DFT results

formula & symmetry & system & functional & remark & result & experiment \\
\hline
Al4Sc2InN7 & R3m, rhombohedral & - & DFT (PBEsol) & - & mean electron mass 0.37 electron masses & - \\
Zr3Se2 & I4/mmm, tetragonal & at 4.5 gigapascals & GFN1-xTB (tight binding) & - & volume 22 Å³ per atom & - \\
PbCaF6 & R-3, rhombohedral & - & r2SCAN meta-GGA & - & volume 12 Å³ per atom & - \\
Ti3Cu & Pm-3m & - & SevenNet-0 (machine-learned potential) & - & volume 16 Å³ per atom & Ti3Cu (P4/mmm): volume = 15.53 Å³/atom (diffraction) \\
ZrTaHf & I4mm, tetragonal & - & RPA@r2SCAN & doubtful: it includes the strain energy of another functional's geometry & energy of formation 0.2 eV per atom & - \\
MnMoVGe & F-43m, cubic & - & MACE-MPA-0 (machine-learned potential) & not the ground state; without LO-TO splitting & top optical phonon 221 cm⁻¹ & - \\
Hf2Ge & I4/mcm & +1.6% biaxial strain in the (110) plane, other dimensions held & r2SCAN meta-GGA & doubtful & density of states within about 0.2 eV of the Fermi level 0.371 states/eV per atom & - \\
SnPtS4 & Imma & - & HSE06 hybrid DFT & - & volume 22 Å³ per atom & - \\
Pt3Ti3GeSi2 & Imm2, orthorhombic & - & r2SCAN meta-GGA & - & hole mass (harmonic mean over directions) 0.673 m_e; median energy of the optical transitions 3.343 eV & - \\
CuGaTe2 & Pm & +1.6% biaxial strain in the (001) plane & DFT-LDA & - & density of states within about 0.2 eV of the Fermi level 0.046 states/eV per atom & - \\
Be3CdS3Se & Pmm2, orthorhombic & - & revPBE0 & - & calculated smallest direct gap 4.429 eV & - \\
ordered Mg0.25Hg0.75S & R3m, rhombohedral & - & r2SCAN meta-GGA & - & density 6.206 g/cm³; mean distance to the nearest neighbour 2.524 Å; lattice constant a 4.153 Å; lattice constant c 40.53 Å; mean distance from the S site to its 4 nearest neighbours 2.541 Å & - \\
CoNb3Zr & R3m, rhombohedral & - & PET-OMat-S (machine-learned potential) & - & bulk modulus 149 GPa & - \\
PtS2 & R-3m, rhombohedral & - & vdW-DF2 & - & volume 23 Å³ per atom & PtS2 (P-3m1): volume = 18.26 Å³/atom (diffraction) \\
C6H16O4P2 & P-1, triclinic & - & vdW-DF3-opt1 & doubtful & hole mass (harmonic mean over directions) 1.585 m_e & - \\
KCs2HSe2O8 & C2/m, monoclinic & - & MACE-MPA-0 (machine-learned potential) & - & energy of formation -1.4 eV per atom & - \\
Ba5Si & P4/mmm, tetragonal & - & DFT (PBEsol) & - & bulk modulus 12 GPa & - \\
PtVMoS6 & Cm & at 2 GPa & r2SCAN+rVV10 & - & lattice constant a 12.08 Å; lattice constant b 3.303 Å; lattice constant c 7.931 Å; density 5.758 g/cm³; mean distance to the nearest neighbour 2.349 Å; shortest distance from S to its first shell of neighbours 2.307 Å & - \\
stibnite Sb2S3 & Pnma & - & TASK & - & mean electron mass 0.43 electron masses & - \\
Ti6Ga2Se & Fm-3m & - & MACE-MPA-0 (machine-learned potential) & - & volume 18 Å³ per atom & - \\
AlW4Ta5 & P4/mmm, tetragonal & - & EAM (force field) & without LO-TO splitting & top optical phonon 251 cm⁻¹ & - \\
CaSrBa2Se3S & Pm, monoclinic & - & TPSSh & - & calculated band gap 2.7 eV & - \\
Co4Ir3 & Immm, orthorhombic & at 9 gigapascals & BEEF-vdW & - & density of states within about 0.2 eV of the Fermi level 1.325 states/eV per atom; spin polarisation near the Fermi level -11.33 %; largest spin moment on one atom 1.343 μB & - \\
Pb2Zr3HfAs2 & P3m1, trigonal & - & HSEsol & - & density of states within about 0.2 eV of the Fermi level 0.624 states/eV per atom & - \\